Simulation summary

Cr2WO6 (Pbcn)
functional: r²SCAN+U+rVV10
calculated density: 6.85 g/cm³
energy relative to competing phases: 65 meV/atom
lab value: Cr2WO6 (P42/mnm): density 6680 kg/m³, or 6.68 g/cm³

orthorhombic magnesium germanium nitride (Pna21)
functional: an independent-particle absorption spectrum (r²SCAN, shifted to HSE06's gap)
computed blueshift of the optical absorption onset from the electronic band gap: 0.07 eV
refractive-index anisotropy at 589 nm: 0.026
refractive index at a wavelength of 589 nm: 2.14

double perovskite Ba2NiMoO6, temperature: 300, grain: 50
functional: Boltzmann equation in r²SCAN+U
average phonon linewidth-to-frequency ratio at room temperature from the Boltzmann transport equation with r2SCAN+U: 1.49 %
relative contribution of phonon coherences to the lattice thermal conductivity at room temperature (BTE, r2SCAN+U): 4.71 %

BaPdSb2 (Cmcm)
functional: r²SCAN
incompressibility: 60 GPa

NiSnF4 (P-1), temperature: 60
functional: r²SCAN+U
remark: without scattering by spins
largest eigenvalue of κ_lat (r2SCAN+U, phonon BTE, T = 60 K): 8.13 W/m·K
κl,avg (60 K, isotopically pure, BTE, r²SCAN+U): 6.57 W/m·K
κph,a (60 K, r2SCAN+U BTE): 8.13 W/m·K
lattice thermal conductivity along the b axis at 60 K (BTE, r2SCAN+U): 6.57 W/m·K
r²SCAN+U Boltzmann transport lattice thermal conductivity κ_lat along [001] at 60 K: 5.29 W/m·K

CaZnAl3 (I4mm)
functional: r²SCAN
calculated density: 3.15 g/cm³
energy relative to competing phases: -23 meV/atom
cohesive energy (E_coh): 3.19 eV/atom
total density of states (TDOS) at EF: 0.21 per eV per atom

niobium(IV) oxide (P21/c)
functional: r²SCAN+rVV10
magnetization M: 0.00 Bohr magnetons per atom

cubic Laves phase terbium dialuminide
functional: r²SCAN
incompressibility: 86 GPa

Ba2Mn2Sb2O (P63/mmc)
functional: r²SCAN+rVV10
calculated density: 5.64 g/cm³
energy relative to competing phases: -37 meV/atom
cohesive energy (E_coh): 4.23 eV/atom

Y4AuGa12 (Im-3m)
functional: r²SCAN, for the best-conducting or the mean polarisation
ħω_p of the lowest plasmon (most conductive polarisation or polarisation average): 14.13 eV

Ag3Sn2Si3P6 (I-43m)
functional: r²SCAN
computed bandgap energy: 0.38 eV

(110)-oriented beta-lithium orthoarsenate surface
functional: r²SCAN
γ_surf: 0.55 J/m2

Sr7Au5 (C2/m)
functional: r²SCAN+rVV10
incompressibility: 32 GPa

TiVC2 (R-3m)
functional: r²SCAN
300 K resistivity of 8-nm-wide square nanowires from r2SCAN, corrected for spin-orbit interaction where applicable: 38.9 micro-ohm cm
r2SCAN Drude scattering time τ of electrons at room temperature, including any SOC correction: 7.5 fs
phonon contribution to the resistivity at 77 K from Ziman's formula with the r2SCAN functional and any spin-orbit coupling (SOC) correction: 1.88 micro-ohm cm
plasma frequency (r2SCAN, with any SOC correction): 4.84 eV
phonon-limited TCR at room temperature (r2SCAN, including any SOC correction): 0.464 % per K
ratio of the resistivity along the least conductive direction to that along the most conductive: 1.17

As4O5Cl2 (P21/c)
functional: r²SCAN+rVV10
magnetization M: 0.00 Bohr magnetons per atom

ordered Mg0.75Cd0.25O (Cm)
functional: r²SCAN
phononic thermal conductivity κph parallel to the crystallographic a axis at room temperature from the BTE at the r2SCAN level: 19.03 W/m·K
b-axis lattice thermal conductivity at room temperature from the Boltzmann transport equation with r2SCAN: 28.37 W/m·K
c-axis lattice thermal conductivity at room temperature from the Boltzmann transport equation with r2SCAN: 18.28 W/m·K
phonon mean free path at 50% cumulative lattice thermal conductivity at room temperature (BTE, r2SCAN): 27.8 nm
lattice contribution to the thermal conductivity at room temperature (directional average, single isotope per element, r2SCAN + BTE): 23.07 W/m·K
proportion of the scattering of heat-conducting phonons due to four-phonon processes at room temperature with the r²SCAN meta-GGA: 6.73 %

LaTaON2 (Fmmm)
functional: r²SCANh
E_f: -2.22 eV/atom

ordered Hg0.25Cd0.75Se (P-43m)
functional: r²SCAN+rVV10
phononic thermal conductivity κph parallel to the crystallographic a axis at room temperature from the BTE at the r2SCAN level: 1.14 W/m·K
b-axis lattice thermal conductivity at room temperature from the Boltzmann transport equation with r2SCAN: 1.14 W/m·K
c-axis lattice thermal conductivity at room temperature from the Boltzmann transport equation with r2SCAN: 1.14 W/m·K
phonon mean free path at 50% cumulative lattice thermal conductivity at room temperature (BTE, r2SCAN): 7.5 nm
lattice contribution to the thermal conductivity at room temperature (directional average, single isotope per element, r2SCAN + BTE): 1.15 W/m·K
fractional four-phonon contribution to the inverse lifetime of heat-carrying phonons at room temperature from Boltzmann transport theory at the r2SCAN level: 46.6 %

Ge2Te3 (R-3c)
functional: HSEsol
average volume per atom: 32.8 A^3/atom

(CH3NH3)2HgBr4 (Cmce)
functional: HSE06+D3
average volume per atom: 14.6 A^3/atom

Fe2Co3Ga (P-3m1)
functional: r²SCAN
bandwidth of hyperbolic dispersion: 0.00 eV
CIELAB chroma: 6
L*: 82
a* (+ red, − green): -1
b* (yellowness/blueness): 6
lowest plasma energy ħω_p over all polarisations: 4.95 eV

RbScO2 (P63/mmc)
functional: G0W0 from r²SCAN
minimum direct G0W0 band gap (r2SCAN starting point): 6.45 eV
minimum direct gap minus fundamental gap from G0W0 on top of r2SCAN: 0.47 eV

CdI2-type germanium disulphide
functional: Boltzmann equation in r²SCAN+rVV10
Wigner coherence term as a fraction of the total lattice thermal conductivity at room temperature (r2SCAN, Boltzmann transport): 1.34 %
ratio of maximum to minimum directional lattice thermal conductivity at room temperature from the Boltzmann transport equation with the r2SCAN functional: 5.77
smallest principal value of the lattice thermal conductivity tensor at room temperature from the Boltzmann transport equation with r²SCAN: 2.10 W/m·K
average phonon linewidth-to-frequency ratio at room temperature from the Boltzmann transport equation with r2SCAN: 2.43 %
average lattice thermal conductivity at room temperature (r2SCAN+rVV10): 8.78 W/m·K

ordered Ga0.125Al0.875N (Cm)
functional: r²SCAN
r2SCAN Boltzmann-transport lattice thermal conductivity κl along the best-conducting direction at room temperature: 147.19 W/m·K

Mg2CoV2O8 (Cmce)
functional: r²SCAN+U
remark: the magnetic order is undecided
max. atomic moment: 2.59 Bohr magnetons
saturation magnetization: 0.24 T
energy of the lowest non-ferromagnetic order relative to the ferromagnetic state: 0.0 meV per magnetic atom

CaPdBN (P4/nmm)
functional: r²SCAN
calculated density: 5.27 g/cm³
energy relative to competing phases: 21 meV/atom
total density of states (TDOS) at EF: 0.09 per eV per atom

monazite-type yttrium(III) phosphate
functional: r²SCAN+rVV10
average volume per atom: 11.2 A^3/atom
lab value: YPO4 (I41/amd): volume 11.87 Å³/atom (diffraction)

(100)-oriented Mn6CoOs surface (Cmmm)
functional: r²SCAN
γ_surf: 2.07 J/m2

NaLa3Te4 (I4/mmm)
functional: r²SCAN
magnetization M: 0.00 Bohr magnetons per atom

K3Au3Sb2 (R-3m)
functional: rev-vdW-DF2
magnetization M: 0.00 Bohr magnetons per atom

CuGa3P2Se2 (P-4m2), (001) surface
functional: r²SCAN+rVV10
remark: may be polar
γ_surf: 1.32 J/m2

HfMoN2 (Pnma)
functional: r²SCAN
E_f: -1.28 eV/atom